Simulation summary

* Cs$_{2}$SnH$_{2}$Cl$_{4}$ [C2/m, #12], element: Sn: PET-MAD, harmonic (on a structure that the potential relaxed and DFT didn't) lowest optical phonon at Γ (negative if imaginary) by a learned potential 44 cm⁻¹, highest phonon at Γ without the LO shift by a learned potential 2027 cm⁻¹, lowest phonon among the waves that double the cell (negative if imaginary) by a learned potential 19 cm⁻¹, most imaginary phonon (negative, or 0 if there is none) by a learned potential 0 cm⁻¹, top of the phonon spectrum by a learned potential 2030 cm⁻¹, mean phonon frequency by a learned potential 317 cm⁻¹
* Ba2SbI [I41/amd]: r2SCAN+rVV10 net moment 0.00 μB per atom
* K$_{3}$NaS$_{3}$Cl$_{2}$ [Pmn2$_{1}$, #31]: DD-r2SCANH excess of the least direct gap over the band gap by DD-r2SCANH 0.08 eV
* GdWH$_{8}$ [I4mm, #107]: r2SCAN volume 8.7 Å³ per atom
* Ra$_{2}$AuBi [Fm$\bar{3}$m, #225]: HSE06 calculated least direct gap 1.16 eV
* ordered Cs$_{2}$Te$_{0.5}$S$_{2.5}$ [Cm, #8]: r2SCAN+rVV10 energy of formation -1.03 eV per atom
* ZrGeAs [P4/nmm, #129]: PBEsol volume 18.4 Å³ per atom
* Rb2Sn2O3 [Pm-3m]: r2SCAN+rVV10 net moment 0.00 μB per atom
* KAsF$_{6}$ [F$\bar{4}$3m, #216]: r2SCAN volume 17.0 Å³ per atom [experiment: KAsF6 (R-3): volume 14.17 Å³/atom (291 K, diffraction)]
* beta-Al$_{2}$TiO$_{5}$: r2SCAN calculated Kane energy of the transition across the least direct gap 0.10 eV
* AcHO [R$\bar{3}$m, #166]: r2SCAN+D4 volume 17.4 Å³ per atom
* SnNb$_{2}$Se$_{4}$ [R$\bar{3}$m, #166]: r2SCAN+rVV10 energy of formation -0.87 eV per atom